DFT results

DFT (r2SCAN) run on rhombohedral BeZr6Cl12 in R-3, #148 finished: Raman shift of the strongest line above 50 cm⁻¹ = 220 cm⁻¹, Raman efficiency of the most intense line above 50 cm⁻¹ = 4054.3 10⁻⁹ per cm and steradian, Raman efficiency summed over all non-longitudinal modes above 50 cm⁻¹ = 11713.0 10⁻⁹ per cm and steradian, area fraction of the strongest peak in the Raman spectrum = 35 %, highest Γ-point phonon frequency without LO–TO splitting = 708 cm⁻¹
DFT (r2SCAN) run on Ba2La2Nd2Mg3HfTa2O18 in P21/c finished: Raman shift of the strongest line above 50 cm⁻¹ = 779 cm⁻¹, Raman efficiency of the most intense line above 50 cm⁻¹ = 78.1 10⁻⁹ per cm and steradian, Raman efficiency summed over all non-longitudinal modes above 50 cm⁻¹ = 556.5 10⁻⁹ per cm and steradian, area fraction of the strongest peak in the Raman spectrum = 14 %, highest Γ-point phonon frequency without LO–TO splitting = 779 cm⁻¹
r2SCAN+U run on delafossite CuInO2 in R-3m finished: Raman shift of the strongest line above 50 cm⁻¹ = 665 cm⁻¹, Raman efficiency of the most intense line above 50 cm⁻¹ = 59.0 10⁻⁹ per cm and steradian, Raman efficiency summed over all non-longitudinal modes above 50 cm⁻¹ = 73.8 10⁻⁹ per cm and steradian, area fraction of the strongest peak in the Raman spectrum = 80 %, highest Γ-point phonon frequency without LO–TO splitting = 665 cm⁻¹ [measured: highest zone-centre phonon = 678 cm⁻¹ (3-layer polytype, powder, Raman)]
DFT (r2SCAN) run on orthorhombic ZnIn(AsO4)F2 in Pna21, #33 finished: Raman shift of the strongest line above 50 cm⁻¹ = 831 cm⁻¹, Raman efficiency of the most intense line above 50 cm⁻¹ = 132.7 10⁻⁹ per cm and steradian, Raman efficiency summed over all non-longitudinal modes above 50 cm⁻¹ = 447.8 10⁻⁹ per cm and steradian, area fraction of the strongest peak in the Raman spectrum = 30 %, highest Γ-point phonon frequency without LO–TO splitting = 852 cm⁻¹
DFT (r2SCAN) run on rhombohedral NaZnBr3 in R-3, #148 finished: Raman shift of the strongest line above 50 cm⁻¹ = 164 cm⁻¹, Raman efficiency of the most intense line above 50 cm⁻¹ = 70.9 10⁻⁹ per cm and steradian, Raman efficiency summed over all non-longitudinal modes above 50 cm⁻¹ = 196.7 10⁻⁹ per cm and steradian, area fraction of the strongest peak in the Raman spectrum = 36 %, highest Γ-point phonon frequency without LO–TO splitting = 180 cm⁻¹
r2SCAN+U run on hexagonal Cu3ScGa2O6 in P63/mcm, #193 (remark: with a line 96% as strong at 377 cm⁻¹) finished: Raman shift of the strongest line above 50 cm⁻¹ = 526 cm⁻¹
DFT (r2SCAN) run on tetragonal Cu2BeSiSe4 in I-4, #82 finished: Raman shift of the strongest line above 50 cm⁻¹ = 217 cm⁻¹, Raman efficiency of the most intense line above 50 cm⁻¹ = 5135.7 10⁻⁹ per cm and steradian, Raman efficiency summed over all non-longitudinal modes above 50 cm⁻¹ = 11752.2 10⁻⁹ per cm and steradian, area fraction of the strongest peak in the Raman spectrum = 44 %